Computed values

crystal  symmetry  experiment  method  mean atomic volume [Å3/atom]
LiCdBO3  P-6  volume = 10.88 Å³/atom (diffraction)  PBE  11
Os5Ta2SiB2  No. 127  -  PBE  13
dicalcium nitride  No. 166  volume = 24.02 Å³/atom (298 K, diffraction)  rev-vdW-DF2  23
chromium oxide hydroxide  No. 31  volume = 7.82 Å³/atom (diffraction)  r2SCAN  8